DFT results

HSE06 hybrid DFT gives Pb3WO6 (C2/m) a density of 9.579 g/cm³, a mean distance to the nearest neighbour of 2.074 Å, a lattice constant a of 9.977 Å, a lattice constant b of 5.789 Å, a lattice constant c of 6.385 Å and a β of the conventional cell of 122.1 °.
PET-OMat-S (machine-learned potential) predicts that Hf₄Pt₃NiGe₄ (R3m, No. 160) (remark: without LO-TO splitting) has a top optical phonon of 243 cm-1.
HSE06 hybrid DFT gives RbNaZn₂Sb₂ (P3̄m1, No. 164) a calculated smallest direct gap of 1.268 eV.
GGA-PBEsol predicts that RbCrS₂ (R3m, No. 160) (-2% biaxial strain in the (10-10) plane) has a volume of 20.2 Å³/atom.
GGA-PBEsol predicts that BaRa3Pd2O6 (C2) has a calculated band gap of 0.00 eV.
PET-OMat-S (machine-learned potential) predicts that AgCuNi2O4 (P-6m2) has an elastic constant C44 of 12.79 GPa, a Poisson's ratio (Hill average) of 0.379, a longitudinal speed of sound in a polycrystal of 5.174 km/s, a transverse speed of sound in a polycrystal of 2.284 km/s and an elastic Debye temperature of 339.9 K.
GGA-PBEsol gives La₃Tl₃S₃TeSe₂ (Cm, No. 8) a lowest optical phonon at the zone centre (negative if imaginary) of 32.68 cm⁻¹, a mean electronic relative permittivity of 8.072 and a long-wavelength refractive index (mean over directions) of 2.841.
DFT-LDA predicts that MnVCo₆Al₄ (I4/mmm, No. 139) has a density of states within about 0.4 eV of the Fermi level of 0.779 states/eV per atom, a spin polarisation near the Fermi level of 9.80 % and a largest spin moment on one atom of 2.740 μB.
PET-OMat-S (machine-learned potential) gives tetragonal strontium hafnium oxide (+1.5% biaxial strain in the (110) plane) a volume of 14.2 Å³/atom.
HSE06 hybrid DFT predicts that GaAlB₂N₄ (Amm2, No. 38) (-2.25% biaxial strain in the (001) plane) has a calculated smallest direct gap of 4.706 eV, an energy relative to the unstrained cell of 14.30 meV/atom and a mean in-plane stress, positive in tension of -12.61 GPa.
MACE-MPA-0 (machine-learned potential) predicts that CaPdAl6 (P4/mmm) (-0.8% biaxial strain in the (001) plane) has a lowest optical phonon at the zone centre (negative if imaginary) of 94.17 cm⁻¹.
WC predicts that Ti2N2O (I4/mmm) has a volume of 14.1 Å³/atom.
r2SCAN meta-GGA gives SrPdCd₄ (F4̄3m, No. 216) an energy of formation of -0.23 eV/atom.
HSE06 hybrid DFT gives Sn₂PAs (R3m, No. 160) a calculated band gap of 1.27 eV.
PET-OMat-S (machine-learned potential) predicts that CdZnTe2 (Pmm2) (-1% biaxial strain in the (001) plane) has a volume of 32.5 Å³/atom.
HSE06 hybrid DFT gives Y₃Ru₂Ni (P4/mmm, No. 123) (+2% biaxial strain in the (110) plane) a density of states within about 0.2 eV of the Fermi level of 0.342 states/eV per atom, an energy relative to the unstrained cell of 9.079 meV/atom and a mean in-plane stress, positive in tension of 3.464 GPa.
PBEsol+D3 predicts that hydrogen (H) (Pa3̄, No. 205) (at 2 GPa) has a lowest optical phonon at the zone centre (negative if imaginary) of 153.9 cm⁻¹.
HSE06+D3(BJ) gives 2H-tantalum disulphide (remark: without LO-TO splitting) a top optical phonon of 422 cm-1. Measurements on it find a highest zone-centre phonon of 400 cm⁻¹ (2H, Raman spectroscopy).
HSE06 hybrid DFT gives In₃GaP₃Sb (R3m, No. 160) a calculated band gap of 0.72 eV.
r2SCAN meta-GGA gives manganese monotelluride (MnTe) (P6₃mc, No. 186) (on the lattice of CdTe) a lowest optical phonon at the zone centre (negative if imaginary) of 42.11 cm⁻¹.
PET-OMat-S (machine-learned potential) predicts that In₄AlPAs₄ (R3m, No. 160) (-3% uniaxial strain along [11-20]) (remark: without LO-TO splitting) has a top optical phonon of 344 cm-1.
GGA-PBEsol gives SrMgMnPt2 (I-4m2) (remark: not the ground state) a net moment of 0.85 μB/atom.
SevenNet-0 (machine-learned potential) predicts that Mg₂YRu₂ (I4/mmm, No. 139) has a shear modulus (Hill average) of 22.42 GPa, a Young's modulus (Hill average) of 62.29 GPa, an elastic constant C11 of 97.17 GPa, an elastic constant C12 of 77.75 GPa, an elastic constant C13 of 105.7 GPa and an elastic constant C33 of 180.3 GPa.
GGA-PBEsol gives ZnZr₆Sn (P6̄m2, No. 187) a density of states within about 0.2 eV of the Fermi level of 0.855 states/eV per atom, a shear modulus (Hill average) of 43.16 GPa, a Young's modulus (Hill average) of 114.1 GPa, an elastic constant C11 of 162.4 GPa, an elastic constant C12 of 91.05 GPa and an elastic constant C13 of 66.29 GPa.